According to GGA-PBE, GeSc$_2$Si [Amm2, no. 38] ((001) in-plane biaxial strain of +0.5%) has an atomic volume of 19 Å3/atom.

At the GGA-PBEsol level, AsIn$_3$Sb$_2$ [P3m1, no. 156] (remark: doubtful) shows a D(E) averaged from about 0.2 eV below to about 0.2 eV above E$_F$ of 0.040 states/eV per atom.

According to GGA-PBEsol, anti-Ruddlesden–Popper As$_2$Ca$_4$O (+2% axial strain along [001] at fixed cross-section) has a lowest Γ-point phonon frequency excluding acoustic modes (imaginary reported as negative) of 48.31 cm⁻¹.

At the PBE+D3(BJ) level, HfSSe [P-3m1] (P-3m1 order with 12% unlike pairs) shows a total energy minus that of the P3m1 configuration in which 38% of pairs are unlike of 2.345 meV atom⁻¹.

At the r²SCAN level, rutile SnO2 [P42/mnm] shows a unit cell dimension a of 4.760 Å, a cell length c of 3.201 Å, a calculated density of 6.902 g/cc and a ⟨d$_{NN}$⟩ of 2.059 Å. In the lab, it shows a = 4.737, c = 3.186 Å (rutile, diffraction) and a density of 7 g/cm³ (tetragonal).

At the r²SCAN level, CuAlTi2O6 [R3] (-2% uniaxial strain along [1-100]) shows a calculated energy gap of 1.1 eV.

At the PET-OMat-S (machine-learned potential) level, AlCu [P4/mmm] shows an atomic volume of 13 Å3/atom. Experimentally, AlCu (C2/m) has a volume of 14.03 Å³/atom (diffraction).

At the rSCAN level, HfTiO$_4$ (hafnium titanate) [Pmmm, no. 47] (uniaxial strain ∥ [010]: +1.5%) (remark: doubtful) shows an average electron effective mass of 1.05 m_0.

At the GGA-PBE level, Lu$_2$MgO$_4$ [I4/mmm, no. 139] (under 3 GPa pressure) shows a calculated minimum direct band gap of 3.362 eV.

According to GGA-PBE, AlB2-type zirconium diboride (uniaxial strain ∥ [11$\bar{2}$0]: +3.6%) (remark: without LO-TO splitting) has an ω$_{max}$(Γ) of 756 cm⁻¹.

At the PET-MAD-S 1.6 (machine-learned potential) level, AlGa$_3$N$_3$Sb [Pmm2, no. 25] (remark: doubtful: it relaxed to a cell whose proportions differ from the given one's by over 8%) shows an atomic volume of 17 Å3/atom.

According to r²SCAN, As$_2$Hg$_2$Sr [P$\bar{3}$m1, no. 164] has a calculated energy gap of 0.0 eV.